DFT results

When MAX-phase V2CGe (P = 6 GPa) is calculated with DFT-PBEsol, the volume is 11 Å3/atom. We ran DFT (LDA) on rhombohedral CsRbSn2O3 (R-3m) ((10-10) biaxial strain, ε = -0.8%) and found that its minimum optical phonon frequency ω_min at the Γ point (imaginary modes negative) is 40.47 cm^-1. When Y2ZnIn (P4/mmm) (+1.2% uniaxial strain along [001]) is calculated with DFT-PBEsol, the near-Fermi-level density of states (DOS, window half-width ≈ 0.2 eV) is 0.740 states/eV per atom, the average vF is 3.110 10⁵ m/s, the E(ε) − E(0) is 0.508 meV atom⁻¹ and the uniaxial stress σ (positive in tension) is 0.543 GPa. When hexagonal Pd2Si3 (P63/mmc) is calculated with PET-OMat-S (machine-learned potential), the elastic stiffness coefficient c44 is 44.38 GPa and the νH is 0.379. When monoclinic diphosphorus trisulfide (P21/c) is calculated with r2SCAN+D3(BJ) (remark: without LO-TO splitting), the highest phonon wavenumber at q = 0 (without LO–TO splitting) is 512 cm^-1. When L12 Pt3Ag (Pm-3m) (-1.6% [001] uniaxial strain) is calculated with rVV10, the minimum optical phonon frequency ω_min at the Γ point (imaginary modes negative) is 109.7 cm^-1. We ran MACE-MPA-0 (machine-learned potential) on Cs2KRbSe2 (P-4m2) and found that its Hill-averaged shear modulus GH is 10.35 GPa, its VRH Young's modulus is 26.52 GPa, its elastic stiffness coefficient c11 is 33.64 GPa, its elastic stiffness coefficient c12 is 14.63 GPa, its elastic stiffness coefficient c13 is 12.28 GPa and its elastic stiffness coefficient c33 is 36.17 GPa. When Ba2BiSbO6 (C2/m) is calculated with vdW-DF2, the E_form is -2.3 eV atom⁻¹. When tetragonal WMoN (P4/nmm) is calculated with DFT-PBEsol, the volume is 12 Å3/atom. We ran PET-OMAD-S (machine-learned potential) on tetragonal V3Mo2Ru (P4/mmm) and found that its volume is 14 Å3/atom. We ran DFT-PBEsol on NbCuCo4 (F-43m) and found that its E_form is -0.1 eV atom⁻¹. When L10 VPt is calculated with DFT-HSE06, the E_form is -0.7 eV atom⁻¹. When rhombohedral Cd3HgSe4 (R3m) is calculated with DFT-r2SCAN, the minimum optical phonon frequency ω_min at the Γ point (imaginary modes negative) is 20.65 cm^-1. When YZrNi4Al2 (P-6m2) is calculated with PET-OMat-S (machine-learned potential), the minimum optical phonon frequency ω_min at the Γ point (imaginary modes negative) is 108.3 cm^-1. We ran DFT-PBEsol on orthorhombic Hg2Mg2STe2Se (Amm2) and found that its calculated bandgap energy is 0.4 eV. We ran PET-OMat-S (machine-learned potential) on Mg3ZnCd2Cl6 (C2/m) and found that its bulk modulus B0 is 5 GPa. When Hf4Nb4InGa (Cmmm) is calculated with PET-OMat-S (machine-learned potential), the bulk modulus B0 is 122 GPa. We ran MACE-MPA-0 (machine-learned potential) on tetragonal Mn2CoAl3 (P4/mmm) and found that its volume is 13 Å3/atom. When zinc-blende SiGe (+0.75% [110] uniaxial strain) is calculated with GFN1-xTB (tight binding), the E(ε) − E(0) is 0.352 meV atom⁻¹ and the uniaxial stress σ (positive in tension) is 0.771 GPa. We ran DFT-PBEsol on monoclinic niobium(III) oxide (C2/c) and found that its volume is 11 Å3/atom. When tetragonal ScMgPt2Al (I-4m2) is calculated with DFT-r2SCAN, the near-Fermi-level density of states (DOS, window half-width ≈ 0.2 eV) is 0.501 states/eV per atom. When orthorhombic CsRbNa2Ti2O6 (Amm2) (+1.2% [100] uniaxial strain) is calculated with DFT-r2SCAN, the lattice parameter a is 5.655 angstrom, the lattice constant b is 5.946 angstrom, the c is 11.01 angstrom, the mass per unit volume is 4.091 g cm⁻³, the mean distance to the closest neighbouring atom is 2.118 angstrom and the d_min(Cs–first shell) is 2.902 angstrom. We ran rVV10 on tetragonal silicon tetrachloride (I-42m) (at the lattice parameters of SiBr4) and found that its minimum optical phonon frequency ω_min at the Γ point (imaginary modes negative) is 33.11 cm^-1. We ran PET-OMat-S (machine-learned potential) on trigonal MgPb2Se3 (P-3m1) and found that its volume is 27 Å3/atom. We ran r2SCANh on tetragonal CsCd2GaSe4 (I-42m) (remark: doubtful: a reported test of magnetic order or of stability may not show what is said of it) and found that its calculated bandgap energy is 1.1 eV. When monoclinic Co2NiFe3 (C2/m) is calculated with DFT-PBEsol, the average nearest-neighbor distance around Ni (CN = 12) is 2.500 angstrom and the average nearest-neighbor distance around Co (CN = 12) is 2.510 angstrom. We ran SevenNet-0 (machine-learned potential) on orthorhombic Sc2Mn2NiRh3 (Fmmm) and found that its E_form is -0.6 eV atom⁻¹. We ran MACE-MPA-0 (machine-learned potential) on tetragonal ScZr3Al2 (P-4m2) and found that its Hill-averaged shear modulus GH is 14.78 GPa, its VRH Young's modulus is 41.94 GPa, its elastic stiffness coefficient c11 is 100.9 GPa, its elastic stiffness coefficient c12 is 100.3 GPa, its elastic stiffness coefficient c13 is 55.61 GPa and its elastic stiffness coefficient c33 is 153.0 GPa. We ran PET-OMAD-S (machine-learned potential) on orthorhombic SrLaSi2 (Cmcm) and found that its bulk modulus B0 is 49 GPa. We ran PBEsol+D3(BJ) on GaP (P42/mnm) and found that its volume is 21 Å3/atom. Experimentally, GaP (F-43m) has a volume of 20.24 Å³/atom (diffraction). We ran MEAM (force field) on orthorhombic niobium (Fddd) (P = 6 GPa) (remark: doubtful: it relaxed to a cell whose proportions differ from the given one's by over 8%) and found that its volume is 17 Å3/atom. Measurements on Nb (Im-3m) at ambient pressure find a volume of 17.98 Å³/atom (diffraction). When monoclinic BClBrI (P21/m) is calculated with rVV10, the CBM effective mass is 1.77 m₀.